1. Rb2SrThS4 (space group P2/m), point defect V_S, Wyckoff position 2m (0.26, 0, 0.7): DD-RSH-CAM (remark: further charges may be stable) (2+/1+) defect level above the top of the valence band 2.62 eV, (2+/1+) defect level below the bottom of the conduction band 1.42 eV, (1+/0) defect level above the top of the valence band 3.73 eV, donor ionization energy (1+/0) 0.31 eV
2. GdCuO2 (space group R-3m): r2SCAN meta-GGA E_above_hull 22 meV atom⁻¹, cohesive energy of the solid 5.90 eV atom⁻¹, ρ 6.56 g/cm3
3. YScSe3 (space group C2/m), point defect N_Se, Wyckoff position 8j (0.24, 0.16, 0.25), chemical potential limit giving the lowest defect formation energy: r2SCAN+rVV10 with HSE06 band edges ΔHf (EF = E_VBM + Eg/2) 1.60 eV
4. BaAuSbTe3(11-1) slab (space group P2_1/m), 2 Te termination above Au: r2SCAN+rVV10 mean in-plane tensile surface stress 0.2 N/m
5. LiTlHPO3 (space group C2), Li vacancy, in equilibrium with the phases into which the crystal would decompose: r2SCAN+rVV10 with HSE06 band edges (remark: further charges may be stable) ΔHf (EF = E_VBM + Eg/2) 0.96 eV
6. AgZn2GaSe4 (space group I-42m), point defect N_Se, in the growth environment that most promotes this defect: r2SCAN with HSE06 band edges (remark: further charges may be stable) ΔHf (EF = E_VBM + Eg/2) 2.76 eV
7. Heusler ScPd2Sn(100) slab (space group Fm-3m), a half-occupied layer of Pd termination above ScSn: r2SCAN meta-GGA outward shift δz of outer Pd atoms with respect to mid-slab -0.29 Å
8. BaMg2Bi2 (space group P-3m1), point defect K_Ba: HSE06 hybrid DFT acceptor ionization energy (0/1-) 0.02 eV, (0/1-) defect level below the bottom of the conduction band 1.10 eV
9. ordered Hf0.5Ti0.5O2 (space group I-4m2), point defect V_Hf, in the growth environment that most promotes this defect: r2SCAN with HSE06 band edges (remark: further charges may be stable; By its imaginary polar vibration the perfect crystal would distort at 0 K, and these numbers are for the undistorted form) defect formation energy ΔHD,q (q = +2, EF = EV) 4.83 eV, defect formation energy ΔHD,q (q = +1, EF = EV) 5.64 eV, defect formation energy ΔHD,q (q = 0, EF = EV) 6.88 eV, defect formation energy ΔHD,q (q = -1, EF = EV) 8.33 eV, defect formation energy ΔHD,q (q = -2, EF = EV) 9.83 eV, defect formation energy ΔHD,q (q = -4, EF = EV) 11.49 eV
10. Ga2GeO5 (space group Cmcm), point defect O_i, in the growth environment that most promotes this defect: r2SCAN with HSE06 band edges defect formation energy ΔHD,q (q = +3, EF = EV) -0.18 eV, defect formation energy ΔHD,q (q = +2, EF = EV) 0.61 eV, defect formation energy ΔHD,q (q = +1, EF = EV) 1.88 eV, defect formation energy ΔHD,q (q = 0, EF = EV) 3.69 eV, defect formation energy ΔHD,q (q = -1, EF = EV) 6.37 eV, defect formation energy ΔHD,q (q = -2, EF = EV) 8.47 eV
11. ordered Mg0.75Hg0.25S (space group P-43m), point defect Hg_Mg, in the growth environment that most promotes this defect: r2SCAN with HSE06 band edges ΔHf (EF = E_VBM + Eg/2) 0.08 eV
12. zinc tantalate (space group P4_2/mnm), point defect Zn_i, in the growth environment that most promotes this defect: r2SCAN with HSE06 band edges (remark: further charges may be stable) ΔHf (EF = E_VBM + Eg/2) -0.49 eV
13. Sr2LaTa3O11 (space group Immm): r2SCAN meta-GGA volume per atom 14 Å3/atom; vs experiment: volume 13.71 Å³/atom (diffraction)
14. silicon ditelluride(001) slab (space group I-42d), a half-occupied layer of Te termination above Si: r2SCAN+rVV10 occupied surface-state energy relative to the VBM 0.11 eV, mean in-plane tensile surface stress 0.1 N/m
15. HgCd2SeS2 (space group Cmc2_1), substitutional vanadium on the cadmium site: r2SCAN+rVV10 with HSE06 band edges (remark: further charges may be stable) (3+/2+) defect level above the top of the valence band 0.10 eV, (3+/2+) defect level below the bottom of the conduction band 1.29 eV, (2+/1+) defect level above the top of the valence band 0.27 eV, (2+/1+) defect level below the bottom of the conduction band 1.12 eV
16. La4Si2O7S3 (space group I4_1/amd), neutral point defect V_S, Wyckoff position 4a at (0, 0.75, 0.12), S-rich limit: r2SCAN meta-GGA unrelaxed defect formation energy 4.82 eV, change in total magnetization 0.0 Bohr magnetons
17. cadmium tin arsenide(101) slab (space group P-4m2), 2 As termination above CdSn: r2SCAN+rVV10 work function Φ 5.5 eV
18. pyrite-type MgSe2 (space group Pa-3), Cl on Se's site: r2SCAN with HSE06 band edges (remark: further charges may be stable) number of unpaired spins in charge state 0 1, number of unpaired spins in charge state -1 0.00
19. Sr2ZnSbP (space group P2_1/m), point defect La_Sr, 2e site at (0.23, 0.25, 0.97), most favorable growth conditions for the defect: r2SCAN+rVV10 with HSE06 band edges ΔHf (EF = E_VBM + Eg/2) 0.51 eV
20. palmierite-type barium phosphate, point defect N_O, 18h site at (0.15, 0.85, 0.57): r2SCAN with HSE06 band edges ZPL position for electron capture by a center of charge 0 4.18 eV, reorganization energy for electron capture by the q = 0 defect 1.19 eV, mean phonon energy of the q → q − 1 electron-capture transition with q = 0 73 meV, lower-bound Huang-Rhys factor for capture of an electron by the defect with charge 0 16.2, classical energy barrier to non-radiative electron capture by the defect in charge state 0 1.89 eV, vertical emission energy for radiative electron capture by the 0 state 2.99 eV
21. Rb2Na3ReO6 (space group C2/m), point defect H_i: r2SCAN with HSE06 band edges (remark: further charges may be stable) number of unpaired spins in charge state +1 0.00, number of unpaired spins in charge state 0 1
22. diamond cubic Si (space group Fd-3m), As on Si's site next to a vacancy of Si: r2SCAN meta-GGA (1+/0) defect level above the top of the valence band 0.06 eV, acceptor ionization energy (0/1-) 0.57 eV
23. m-zirconia, Sr_Zr-Nb_Zr complex: HSE06 hybrid DFT total spin moment for q = -1 0 Bohr magnetons, total spin moment for q = -2 1 Bohr magnetons, total spin moment for q = -3 2 Bohr magnetons
24. Zr5Al4(10-10) slab (space group P6_3/mcm), Al termination above Zr: r2SCAN meta-GGA work function Φ 4.5 eV
25. CsCu2Br3 (space group Cmcm), (131) surface, ending in Cu over Br, from the bulk band edges: r2SCAN+rVV10 ionization energy 4.7 eV
26. gallium monoxide (space group P4_12_12): r2SCAN with HSE06 band edges p-type pinning energy E_pin(p) − E_VBM 0.84 eV, EC − EF at the n-type dopability limit 0.84 eV
27. zinc-blende InP (space group F-43m), In on P's site, in the growth that favours it most: r2SCAN+rVV10 with HSE06 band edges ΔHf (EF = E_VBM + Eg/2) 2.26 eV
28. indium monotelluride (space group R-3m), point defect I_Te: r2SCAN+rVV10 with HSE06 band edges (remark: further charges may be stable) (1+/1-) defect level above the top of the valence band 0.82 eV, (1+/1-) defect level below the bottom of the conduction band 0.14 eV
29. Ca6Bi2AsP (space group P21/c), self-trapped electron: r2SCAN+rVV10 (remark: no self-trapped carrier was found) E_trap 0.00 eV
30. WC-type niobium nitride (space group P-6m2), dilute Ga solute: r2SCAN meta-GGA (remark: it replaces Nb) heat of solution ΔH_sol at the solubility limit 3.04 eV, volume change -0.4 Å³ per solute atom
31. Pt5InP (space group P4/mmm), (001) surface, ending in half a plane of P over 2 Pt: r2SCAN meta-GGA mean in-plane tensile surface stress 1.4 N/m
32. SrWON2 (space group P1), point defect V_N, Wyck. 1a, frac. coords. 0.26 0.71 0.74: r2SCAN with HSE06 band edges (remark: further charges may be stable) zero-phonon line (ZPL) for hole capture at q = +2 1.00 eV, lattice relaxation energy for hole capture by the +2 charge state 0.27 eV, average vibrational quantum for hole capture by a center of charge +2 52 meV, lower bound on the Huang–Rhys factor S for hole capture in charge state +2 5.2, classical hole capture barrier (q = +2) 0.49 eV, photoluminescence peak energy for radiative recombination of a valence-band hole with the defect in charge state +2 0.73 eV